PBE run on TaMo2 in Fmmm finished: volume per atom = 17 Å^3/atom
SevenNet-0+D3(BJ) (machine-learned potential) run on β-MgCl2 in P-3m1 finished: volume per atom = 23 Å^3/atom; vs experimental value: volume = 22.68 Å³/atom (diffraction)
MACE-MPA-0+D3(BJ) (machine-learned potential) run on Mg6SiGe2 in Immm finished: volume per atom = 21 Å^3/atom
r2SCAN run on hcp Pd finished: volume per atom = 15 Å^3/atom; vs experimental value: Pd (Fm-3m): volume = 14.75 Å³/atom (diffraction)
MEAM (force field) run on face-centered cubic Cu finished: volume per atom = 12 Å^3/atom; vs experimental value: volume = 11.58 Å³/atom (diffraction)
PBE+D4 run on ordered Al0.5Ga0.5Sb in #115 finished: volume per atom = 29 Å^3/atom
PET-MAD-S 1.6 (machine-learned potential) run on SnSi3C2Ge2 in Pm finished: volume per atom = 16 Å^3/atom
PBEsol run on Na2Zn2CSe in #99 finished: volume per atom = 17 Å^3/atom
PET-OMat-S (machine-learned potential) run on ordered FeNiTlTe0.5S1.5 in #5 (remark: not the ground state) finished: volume per atom = 20 Å^3/atom
PET-OMAD-S (machine-learned potential) run on trigonal Te finished: volume per atom = 32 Å^3/atom; vs experimental value: volume = 33.99 Å³/atom (diffraction)
PBEsol run on β-Y2Si2O7 in C2/m finished: volume per atom = 13 Å^3/atom; vs experimental value: volume = 12.91 Å³/atom (100 K, diffraction)
PBEsol run on Zr2IrPdNi4Si8 in #6 finished: volume per atom = 14 Å^3/atom